DFT results

| Crystal | Space group | measured | Theory | Volume per atom [A^3/atom] |
|---|---|---|---|---|
| rhombohedral Cu$_{2}$YLi$_{2}$Si$_{2}$ | R$\bar{3}$m, No. 166 | - | DFT-r2SCAN | 16.3 |
| monoclinic TaSmO$_{4}$ | P2/c, No. 13 | - | DFT-r2SCAN | 12.8 |
| monoclinic ZrHfSe$_{3}$S$_{3}$ | Pm, No. 6 | - | r²SCAN+rVV10 | 22.0 |
| monoclinic Zn$_{2}$NH$_{2}$Cl$_{3}$ | C2, No. 5 | - | r²SCAN+rVV10 | 16.7 |
| orthorhombic TiGa$_{2}$ZnN$_{4}$ | Pmn2$_{1}$, No. 31 | - | DFT-r2SCAN | 11.7 |
| rock-salt RbH | - | volume 27.35 Å³/atom (298 K, diffraction) | DFT-HSE06 | 27.3 |
| tetragonal MoLi$_{4}$O$_{5}$ | I4, No. 79 | MoLi4O5 (P-1): volume 8.91 Å³/atom (diffraction) | DFT-r2SCAN | 8.8 |
| cubic K$_{3}$OI | Pm$\bar{3}$m, No. 221 | volume 29.49 Å³/atom (diffraction) | r²SCAN+rVV10 | 28.9 |
| monoclinic Nb$_{2}$SnO$_{6}$ | C2/c, No. 15 | volume 12.87 Å³/atom (diffraction) | DFT-r2SCAN | 13.0 |
| monoclinic Rb$_{2}$Te$_{5}$ | C2/m, No. 12 | - | r²SCAN+rVV10 | 38.9 |
| Sr3LaSb3 | R3c | - | DFT-r2SCAN | 35.2 |
| rhombohedral InCdNi$_{3}$S$_{2}$ | R$\bar{3}$m, No. 166 | - | DFT-r2SCAN | 16.1 |
| rhombohedral MoTaNaO$_{6}$ | R3, No. 146 | - | DFT-r2SCAN | 12.7 |
| NaAlH4 | I41/a | volume 11.92 Å³/atom (diffraction) | DFT-HSE06 | 11.4 |
| orthorhombic WB$_{2}$ | Pmmn, No. 59 | WB2 (P6/mmm): volume 8.03 Å³/atom (diffraction) | DFT-r2SCAN | 9.5 |
| Pd4Ag2P | P4/mmm | - | DFT-PBEsol | 15.2 |
| La3Pt4Zn4 | Immm | - | DFT-r2SCAN | 20.4 |
| tetragonal GaFe$_{2}$CuTe$_{4}$ | I$\bar{4}$2m, No. 121 | - | r²SCAN+rVV10 | 27.1 |
| LiRuIn2 | Fm-3m | volume 16.69 Å³/atom (diffraction) | DFT-PBE | 17.3 |
| tetragonal GaZn$_{2}$AgSe$_{4}$ | I$\bar{4}$2m, No. 121 | - | DFT-r2SCAN | 23.8 |
| tetragonal LiNaSbBr$_{4}$ | I$\bar{4}$m2, No. 119 | - | r²SCAN+rVV10 | 27.8 |
| rhombohedral ZnCuCl$_{3}$ | R$\bar{3}$c, No. 167 | - | r²SCAN+rVV10 | 19.1 |
| monoclinic TlGeBr$_{2}$Cl | Cm, No. 8 | - | r²SCAN+rVV10 | 32.3 |
| tetragonal In$_{7}$HoK | P4/mmm, No. 123 | - | DFT-r2SCAN | 27.9 |